Calculated properties

* orthorhombic BiLa<sub>2</sub>Te in Cmme, +1.5% (001) biaxial strain: GGA-PBEsol volume 34.6 Å³/atom
* trigonal NiRbO<sub>6</sub>I in P312: HSE volume 15.2 Å³/atom
* CdAl4As2P2S in Pm, +1.5% biaxial strain in the (001) plane: HSE volume 22.7 Å³/atom
* monoclinic As<sub>2</sub>SSe<sub>2</sub> in C2/m: vdW-DF-cx volume 23.3 Å³/atom
* triclinic C<sub>12</sub>H<sub>12</sub>N<sub>2</sub>Te<sub>2</sub> in P-1, at p = 4 GPa: rVV10 volume 9.5 Å³/atom [experiment: C12H12N2Te2 (P-1) at ambient pressure: volume 11.63 Å³/atom (93 K, diffraction)]
* SrCu6F8 in R-3, +2.25% biaxial strain in the (0001) plane: r²SCAN volume 12.6 Å³/atom
* monoclinic GaP<sub>5</sub> in Cc, at p = 6 GPa: rev-vdW-DF2 volume 16.2 Å³/atom
* tetragonal ZnCd<sub>4</sub>Se<sub>5</sub> in I-4, -3.6% (001) biaxial strain: HSE volume 27.0 Å³/atom
* hexagonal Ru<sub>2</sub>Ge in P-62m: SCAN+rVV10 volume 14.0 Å³/atom
* rhombohedral Pd<sub>3</sub>Ni<sub>2</sub>Co in R32: SevenNet-0 (machine-learned potential) volume 13.4 Å³/atom
* orthorhombic Ce<sub>2</sub>BaO<sub>4</sub> in Cmcm: GGA-PBEsol volume 16.7 Å³/atom
* cubic La<sub>2</sub>CaO<sub>4</sub> in Fd-3m: GGA-PBEsol volume 18.2 Å³/atom
* rhombohedral Sn<sub>3</sub>Si<sub>2</sub> in R-3m, at p = 1 GPa: r²SCAN volume 28.2 Å³/atom
* trigonal Zn<sub>3</sub>Be<sub>3</sub>S<sub>4</sub>Te<sub>2</sub> in P3m1: r²SCAN volume 19.7 Å³/atom
* tetragonal Pt<sub>3</sub>Hf<sub>5</sub> in P-4m2: GGA-PBEsol volume 18.1 Å³/atom
* rhombohedral Hg<sub>2</sub>Pb<sub>2</sub>SSe<sub>3</sub> in R3m: PET-OMat-S (machine-learned potential) volume 34.0 Å³/atom
* rhombohedral TaBiBa<sub>2</sub>O<sub>6</sub> in R-3, at p = 12 GPa: GGA-PBEsol volume 14.4 Å³/atom
* orthorhombic TaSrNO<sub>2</sub> in Pmc2<sub>1</sub>: PET-MAD-S 1.6 (machine-learned potential) volume 13.3 Å³/atom
* B4NP2As in P3m1, at 5 GPa: r2SCAN0 volume 10.4 Å³/atom
* tetragonal Fe<sub>3</sub>YCa<sub>2</sub>O<sub>8</sub> in P4/mmm: GGA-PBEsol (remark: doubtful) volume 11.1 Å³/atom
* orthorhombic dicalcium ruthenate in Cmce, at p = 4 GPa: GGA-PBEsol (remark: doubtful) volume 11.9 Å³/atom [experiment: Ca2RuO4 (Pbca) at ambient pressure: volume 12.69 Å³/atom (diffraction)]
* cubic lanthanum hexaboride in Pm-3m: HSE volume 10.1 Å³/atom [experiment: volume 10.26 Å³/atom (diffraction)]
* Y2MnS4 in Cmc21, ferromagnetically ordered: GGA-PBEsol volume 20.5 Å³/atom
* monoclinic Pd<sub>3</sub>PtP in C2/m, -1% (001) biaxial strain: PET-MAD-S 1.6 (machine-learned potential) volume 15.0 Å³/atom
* AgAuS2 in C2/m, +2.25% biaxial strain in the (010) plane: r2SCAN+D3(BJ) volume 20.7 Å³/atom
* monoclinic Cs<sub>3</sub>PSeS<sub>2</sub> in Cm, Cm-ordered, unlike-pair fraction 33%: PET-MAD-S 1.6 (machine-learned potential) volume 35.7 Å³/atom
* tetragonal Hg<sub>3</sub>RhHf<sub>2</sub> in P4mm: OFR2 volume 19.5 Å³/atom
* ScHfP2 in R-3m: MACE-MPA-0 (machine-learned potential) volume 18.0 Å³/atom
* monoclinic Nb<sub>3</sub>Ta<sub>8</sub> in C2/m, at p = 1.5 GPa: GGA-PBEsol volume 17.5 Å³/atom
* tetragonal CdK<sub>2</sub>SiTe<sub>4</sub> in I-42m, +1% (110) biaxial strain: GGA-PBEsol volume 32.3 Å³/atom
* tetragonal Zn<sub>3</sub>Au<sub>5</sub> in P4/mmm, at p = 10 GPa: r²SCAN volume 15.2 Å³/atom
* γ-germanium nitride in Fd-3m, -2.4% (110) biaxial strain: r²SCAN volume 9.6 Å³/atom